rock-salt ScSb (Fm-3m): theory against experiment

### Cohesive energy
| source | value | notes |
|---|---|---|
| the RPA on formation and cohesion (on PBE's orbitals) | 4.23 eV/atom | calculated |
| r²SCAN | 4.41 eV/atom | calculated |
| the RPA on formation and cohesion (on PBEsol's orbitals) | 4.21 eV/atom | calculated |
| GGA-PBE | 4.35 eV/atom | calculated |
| the RPA on formation and cohesion (on r2SCAN's orbitals) | 4.39 eV/atom | calculated |
| r2SCAN+rVV10 | 4.64 eV/atom | calculated |
| lab | 774 kJ/mol, or 4.01 eV per atom | heats of formation |

### Formation energy
| source | value | notes |
|---|---|---|
| the RPA on formation and cohesion (on PBEsol's orbitals) | -1.05 eV/atom | calculated |
| r2SCAN+rVV10 | -1.13 eV/atom | calculated |
| PET-OMAD-S (machine-learned potential) | -0.993 eV/atom | calculated |
| BEEF-vdW | -0.903 eV/atom | calculated |
| GGA-PBEsol | -0.99 eV/atom | calculated |
| PET-OMat-S (machine-learned potential) | -0.932 eV/atom | calculated |
| MACE-MPA-0 (machine-learned potential) | -0.939 eV/atom | calculated |
| GGA-PBE | -0.949 eV/atom | calculated |
| RPA@r2SCAN | -1.053 eV/atom | calculated |
| r²SCAN | -1.121 eV/atom | calculated |
| PET-MAD-S 1.6 (machine-learned potential) | -1.128 eV/atom | calculated |
| rev-vdW-DF2 | -0.994 eV/atom | calculated |
| the RPA on formation and cohesion (on r2SCAN's orbitals) | -1.05 eV/atom | calculated |
| DFT-LDA | -1.033 eV/atom | calculated |
| lab | -224 kJ/mol, or -1.161 eV/atom | formation enthalpy, 298 K, direct synthesis calorimetry |

### Bulk modulus
| source | value | notes |
|---|---|---|
| PET-OMAD-S (machine-learned potential) | 67.99 GPa | calculated |
| SevenNet-0 (machine-learned potential) | 53.16 GPa | calculated |
| HSE | 72.15 GPa | calculated |
| PET-OMat-S (machine-learned potential) | 63.86 GPa | calculated |
| r²SCAN | 70.65 GPa | calculated |
| AM05 | 71.69 GPa | calculated |
| DFT-LDA | 78.06 GPa | calculated |
| revPBE | 63.17 GPa | calculated |
| MACE-MPA-0 (machine-learned potential) | 65.94 GPa | calculated |
| the RPA on the bulk modulus (on r2SCAN's orbitals) | 73.3 GPa | calculated |
| GGA-PBE | 66.08 GPa | calculated |
| r2SCAN+rVV10 | 73 GPa | calculated |
| HISS | 73.31 GPa | calculated |
| GGA-PBEsol | 72.1 GPa | calculated |
| lab | 58 GPa | - |